DFT results

Formula	Space group	System	Theory	Remark	Result	experimental value
Fe2CoPd	P4/mmm	(110) surface, 3.9 Å film	GGA-PBE	-	density of states within about 0.2 eV of the Fermi level 0.859 states/eV per atom; spin polarisation near the Fermi level -62.50 %; largest spin moment on one atom 2.933 μB	-
Al4As3Sb	Cm	neutral Al vacancy (site 4 of 4), under +1.2% of biaxial strain in the (10-10) plane (on the ordered crystal's own axes), 32-atom cell, from the pure elements	GGA-PBEsol	doubtful	formation energy 3.11 eV	-
LaSO	Cmce	-	SevenNet-l3i5 (machine-learned potential)	-	volume 19.7 Å³ per atom	volume 19.43 Å³/atom (diffraction)
Pb2SSe	P4/mmm	neutral Se-on-Pb antisite (next to 2 S and 4 Se), simulation box of 32 atoms	GGA-PBEsol	-	mean outward shift of the defect site's first shell of neighbours -0.036 Å; largest shift of a host atom 0.293 Å	-